DFT results

According to DFT (PBEsol), ZnHg<sub>2</sub>CdS<sub>4</sub> (space group No. 8) (-1% strain applied along the [100] axis) has a calculated energy band gap of 0.32 eV.
According to r2SCAN+rVV10, 1T-ZrS<sub>2</sub> (space group No. 164) has a calculated energy band gap of 1.16 eV. Measurements on it find a band gap of 1.68 eV (n-type).
At the hybrid DFT (HSE06) level, AlIn<sub>3</sub>ScN<sub>5</sub> (space group No. 160) (+2% strain applied along the [1-100] axis) shows a calculated energy band gap of 1.41 eV.
According to hybrid DFT (HSE06), Ga<sub>2</sub>Al<sub>3</sub>PAs<sub>4</sub> (space group No. 44) (pressure: 2 GPa) has a calculated energy band gap of 2.01 eV.
According to DFT (r2SCAN), Al<sub>2</sub>Cu (space group No. 71) has a calculated energy band gap of 0.00 eV. In experiments on Al2Cu (Al2Cu type, I4/mcm), the band gap is 0 eV (a metal, no gap).
According to hybrid DFT (HSE06), Li2CsCl3 (space group Immm) has a calculated energy band gap of 6.66 eV.
At the optB88-vdW level, hexagonal-diamond Ge (space group No. 194) (ε<sub>biax</sub> = -1.2% in the (11-20) plane) shows a calculated energy band gap of 0.00 eV.
At the B3PW91 level, TlCdPSe (space group No. 160) (lattice fixed to that of CdInPSe) shows a calculated energy band gap of 0.71 eV.
According to MS2, ZrLiCsF<sub>6</sub> (space group No. 149) has a calculated energy band gap of 7.46 eV.
At the DFT (PBEsol) level, Pt<sub>2</sub>Fe (space group No. 12) shows a calculated energy band gap of 0.00 eV.
According to SCAN+rVV10, TiMgNa<sub>2</sub>Te<sub>4</sub> (space group No. 10) has a calculated energy band gap of 0.00 eV.
According to DFT (LDA), IrAsTe (space group No. 31) (ε<sub>biax</sub> = -2% in the (100) plane) has a calculated energy band gap of 0.19 eV.
At the rMS-RPBEl level, Hf<sub>2</sub>CN (space group No. 51) shows a calculated energy band gap of 0.00 eV.
At the hybrid DFT (HSE06) level, V<sub>2</sub>ZrHf<sub>3</sub>N<sub>6</sub> (space group No. 187) shows a calculated energy band gap of 0.00 eV.
At the hybrid DFT (HSE06) level, Al<sub>4</sub>CdP<sub>4</sub>Te (space group No. 160) shows a calculated energy band gap of 0.87 eV.
At the DFT (LDA) level, alpha-CaF<sub>2</sub> (+2% strain along the [110] axis, no transverse cell relaxation) shows a calculated energy band gap of 6.83 eV. Experimentally, unstrained CaF2 (Fm-3m) has an optical gap of 11.11 eV (single crystal, synchrotron normal-incidence reflectance).